Co1 Ni9 Pt2 [#65]; DFT (PBE); mass density: 11.47 g cm⁻³; avg. NN distance r_NN: 2.500 Å; unit-cell parameter a: 5.120 Å; b-axis length: 15.35 Å; c: 3.601 Å; mean distance between the cobalt site and the 12 closest atoms: 2.510 Å
BiSbS3, sheet; HSE06 hybrid DFT (remark: doubtful); VBM depth below vacuum: 6.5 eV
N2 Nb1 Ta1 [#164]; DFT (PBE); heat of formation: -1.0 eV per atom
L12 Pt3Sn [Pm-3m]; r2SCAN meta-GGA; V/N: 16 Å^3/atom [observed: volume = 16.00 Å³/atom (diffraction)]
Hf1 Te4 V1, 2D sheet; DFT (PBEsol); N(E) within ~0.2 eV of E_F: 0.536 states/eV per atom; spin polarization near the Fermi level: 53.22 %; highest spin magnetic moment among all atomic sites: 1.347 μ_B
Al1 B3 N4 [#44]; DFT-LDA; computed direct gap E_g,dir: 2.760 eV
O4 Sc1 Ta1 [#14]; RPBE; computed direct gap E_g,dir: 3.800 eV
Al1 La3 [#221]; DFT (PBEsol); V/N: 29 Å^3/atom
In1 N2 Sc1 [#115]; SCAN; computed energy gap: 1.6 eV
B2 CuPd, +2% biaxial strain in the (001) plane; AM05 (remark: without LO-TO splitting); highest-frequency Γ mode without LO–TO splitting: 219 cm^-1
Cd1 Mg1 O4 Pb2 [#99], at 4 GPa; rev-vdW-DF2; V/N: 16 Å^3/atom
Ge1 Sn1 [#44], +2% uniaxial strain along [010]; r2SCAN meta-GGA; maximum distance from Ge to its first-shell neighbors: 2.673 Å; average transverse strain: -0.469 %
Al1 Sn1 Ti2 [#194]; PET-OMat-S (machine-learned potential); V/N: 19 Å^3/atom
As1 Sb1 Sn1 Zn1 [#160], +2% uniaxial strain along [1-100], other dimensions held; DFT (PBEsol) (remark: doubtful); N(E) within ~0.2 eV of E_F: 0.053 states/eV per atom
Al2 Cu1 Li1 [#225]; DFT-LDA; V/N: 13 Å^3/atom
Pt1 Se4 Sn1, 2D sheet; DFT (PBEsol); heat of formation: -0.4 eV per atom
O2 Sn1 Zn1 [#6], at 2 GPa; HSE06 hybrid DFT (remark: doubtful: the step to a band edge, which was taken from another method's bands, may not hold here); computed direct gap E_g,dir: 1.056 eV
Cd4ZnTe5 [Imm2], -2% biaxial strain in the (001) plane; r2SCAN meta-GGA; V/N: 33 Å^3/atom
Al1 Cu3 Fe1 Pd3 [#115]; DFT (PBE); magnetization M: 0.5 μB per atom
MnFe2Co [Cmmm], +3% biaxial strain in the (100) plane; PET-OMat-S (machine-learned potential); energy difference ΔE with respect to the unstrained lattice: 13.92 meV atom⁻¹; mean in-plane stress σ_∥ (positive = tensile): 6.504 GPa
Hf2 S3 Se1, 2D sheet; PW91; computed direct gap E_g,dir: 0.992 eV
Nb1 S8 W3 [#187]; DFT-LDA; V/N: 17 Å^3/atom
PtNi3Al4 [Pm]; DFT (PBEsol); N(E) within ~0.2 eV of E_F: 0.353 states/eV per atom
Hf1 O4 Zr1 [#7]; DFT (PBEsol); unit-cell parameter a: 5.056 Å; b-axis length: 5.035 Å; c: 5.240 Å; mass density: 8.307 g cm⁻³; avg. NN distance r_NN: 2.063 Å; conventional unit-cell parameter β: 90.16 degrees